{"formula": "MgIr3", "sg": "Imm2", "case": "at 12 GPa", "xc": "HISS+SOC", "density of states within about 0.2 eV of the Fermi level [states/eV per atom]": 0.341, "mean Fermi velocity [10⁵ m/s]": 6.822}
{"formula": "PtCuZn", "sg": "I4mm", "xc": "DFT-r2SCAN", "energy of formation [eV/atom]": -0.33}
{"formula": "ε-Ti2N", "sg": "P4_2/mnm", "xc": "DFT-r2SCAN", "density of states within about 0.4 eV of the Fermi level [states/eV per atom]": 0.468}
{"formula": "TiW2", "sg": "P-3m1", "xc": "DFT-HSE06", "remark": "doubtful: it includes the strain energy of another functional's geometry", "energy of formation [eV/atom]": -0.04}
{"formula": "In3ZrHf2Mg6", "sg": "C2/m", "case": "at 2 GPa", "xc": "DFT-r2SCAN", "longest distance from Hf to its first shell of neighbours [Å]": 3.098, "change in volume [%]": -2.600}
{"formula": "Sn2MgFe3", "sg": "P6/mmm", "xc": "PBEsol+SOC", "net moment [μB/atom]": 0.88}
{"formula": "Al2Co3Ge2", "sg": "Immm", "case": "-1% biaxial strain in the (100) plane", "xc": "DFT-r2SCAN", "lattice constant a [Å]": 3.891, "lattice constant b [Å]": 3.953, "lattice constant c [Å]": 11.39, "density [g/cm³]": 7.128, "mean distance to the nearest neighbour [Å]": 2.377, "shortest distance from Al to its first shell of neighbours [Å]": 2.387}
{"formula": "Ti2HfS6", "sg": "R-3", "xc": "PET-OMat-S+D3(BJ) (machine-learned potential)", "volume [Å³/atom]": 19.3}
{"formula": "LiBeP", "sg": "P63/mmc", "xc": "DFT-PBEsol", "calculated band gap [eV]": 1.40}
{"formula": "AgCsAsCl6", "sg": "C2", "case": "+1% uniaxial strain along [001], other dimensions held", "xc": "r²SCAN+SOC", "calculated band gap [eV]": 0.00}
{"formula": "Mn2Fr2BrCl5", "sg": "Amm2", "case": "+0.8% uniaxial strain along [100]", "xc": "RS-DDH", "remark": "not the ground state", "net moment [μB/atom]": 1.00}
{"formula": "Pb3O4", "sg": "Pbam", "case": "+3% uniaxial strain along [010]", "xc": "DFT-r2SCAN", "lowest optical phonon at the zone centre (negative if imaginary) [cm⁻¹]": 30.63, "mean electronic relative permittivity": 5.850, "long-wavelength refractive index (mean over directions)": 2.419, "measured": "unstrained Pb3O4 (P42/mbc): refractive index 2.42 (at 671 nm, mineralogical index in lithium light)"}